| crystal | space group | system | theory | remark | result | measured |
|---|---|---|---|---|---|---|
| Ga₅P₃Sb₂ | No. 119 | - | PBEsol | doubtful: the gap is so narrow that the bands may be inverted | directional harmonic mean hole mass ⟨1/mh*⟩⁻¹ 0.093 m_e | - |
| PtZrS₃Se | No. 8 | - | optB88-vdW | doubtful: the gap is so narrow that the bands may be inverted | directional harmonic mean hole mass ⟨1/mh*⟩⁻¹ 0.517 m_e | - |
| BiK₂CsF₆ | No. 146 | at 3 GPa | r²SCAN | without LO-TO splitting | highest-frequency Γ mode without LO–TO splitting 442 cm-1 | - |
| ZrIn₂ZnN₄ | No. 82 | - | SevenNet-0+D3(BJ) (machine-learned potential) | - | C44 67.49 GPa; isotropic Poisson ratio (VRH) 0.337; aggregate compressional wave velocity VP 5.597 km s⁻¹; transverse wave speed cT in a polycrystalline solid 2.778 km s⁻¹; θD from elastic constants 377.8 K | - |
| SnCdPAs | No. 24 | ε_biax = +2% in the (100) plane | HISS | - | calculated direct gap Eg,dir 0.961 eV; ΔE vs. the undeformed cell 5.810 meV/atom; mean biaxial stress (tension positive) 1.727 GPa | - |
| CdMgSi₂Sb₂As₂ | No. 5 | - | PBEsol | - | transverse wave speed cT in a polycrystalline solid 2.309 km s⁻¹; θD from elastic constants 257.8 K | - |
| C54 TiSi₂ | No. 70 | ε_biax = -3.6% in the (001) plane | AM05 | - | D(E) averaged from about 0.2 eV below to about 0.2 eV above EF 0.363 states/eV per atom; ΔE vs. the undeformed cell 46.49 meV/atom; mean biaxial stress (tension positive) -16.48 GPa | - |
| Y2Pt6B | Fm-3m | - | PBEsol | - | E_form -0.98 eV atom⁻¹ | - |
| Co₃Mn₃Zr₃SiGe₂ | No. 44 | - | r2SCAN+rVV10 | - | directional harmonic mean hole mass ⟨1/mh*⟩⁻¹ 0.466 m_e | - |
| Al₂GaInP₄ | No. 115 | - | PET-OMAD-S (machine-learned potential) | - | Hill shear modulus 37.78 GPa; VRH Young's modulus 97.33 GPa; C11 136.3 GPa; C12 33.79 GPa; C13 59.68 GPa; C33 110.0 GPa | - |
| Ba2Te2SeS3 | Fmm2 | - | r²SCAN | doubtful: the cell and its end members may not have kept one structure | energy of mixing ΔE_mix (reference states: BaTeSe₂ and BaTeS₂, both in space group P4mm) 7.533 meV/atom | - |
| V₂B₃ | No. 63 | +3% strain applied along the [100] axis | r²SCAN | - | D(E) averaged from about 0.2 eV below to about 0.2 eV above EF 0.398 states/eV per atom; ΔE vs. the undeformed cell 10.29 meV/atom; uniaxial stress (tension positive) 13.06 GPa | - |
| BiCu₂KCl₆ | No. 148 | - | PBEsol | - | cell volume per atom 28.6 Å^3/atom | - |
| CaLa2SnN | P4/mmm | - | r2SCAN+rVV10 | - | D(E) averaged from about 0.4 eV below to about 0.4 eV above EF 0.449 states/eV per atom | - |
| Al4SiC4 | P63mc | +1.5% uniaxial strain along [11-20] | HSE06 | - | calculated band gap Eg 1.80 eV | unstrained Al4SiC4 (hexagonal, P63mc): band gap 2.4 eV (single crystal, UV-Vis-NIR transmittance) |
| Pt₃Ir₅ | No. 123 | - | PBEsol | - | cell volume per atom 14.4 Å^3/atom | - |
| GaIn₃Sc₄Sr₄ | No. 107 | -2% strain applied along the [110] axis | r²SCAN | - | D(E) averaged from about 0.4 eV below to about 0.4 eV above EF 0.584 states/eV per atom; ΔE vs. the undeformed cell 2.500 meV/atom; uniaxial stress (tension positive) -1.201 GPa | - |
| Rb2NaCaF6 | Fm-3m | at 9 GPa | SCAN+rVV10 | - | cell volume per atom 14.5 Å^3/atom | - |
| InB4NAs4 | R3m | -1.2% biaxial strain in the (10-10) plane | r²SCAN | without LO-TO splitting | highest-frequency Γ mode without LO–TO splitting 968 cm-1 | - |
| GaAl₅ | No. 65 | - | PBEsol | - | D(E) averaged from about 0.2 eV below to about 0.2 eV above EF 0.415 states/eV per atom; free-carrier plasma energy averaged over all directions 11.60 eV; product of resistivity and electron mean free path, averaged over directions 5.529 10⁻¹⁶ Ω m² | - |
| Zr₄HfS₃Se₇ | No. 156 | +3% strain applied along the [112̄0] axis | r2SCAN+D3(BJ) | - | lowest zone-centre optic mode frequency (negative when imaginary) 12.94 cm-1 | - |
| TaZr2Mn | Immm | - | HSE06 | - | cell volume per atom 18.2 Å^3/atom | - |
| delafossite GaCuO₂ | No. 166 | - | r2SCAN+D3(BJ)-ATM | - | E_form -1.52 eV atom⁻¹ | - |
| OsThH₆ | No. 166 | at 4 GPa | PBEsol+SOC | - | cell volume per atom 8.0 Å^3/atom | - |